Computed values

[HSE06@PBE] rhombohedral MoS2, ultrathin sheet, 1 layer thick: electron affinity χ = 3.67 eV [expt.: MoS2 (P63/mmc): electron affinity = 4 eV]
[PBEsol] rock-salt PbTe in Fm-3m, (001) surface, 19.3 Å film: electron affinity χ = 3.73 eV [expt.: PbTe (Fm-3m): electron affinity = 4.6 eV (photoemission)]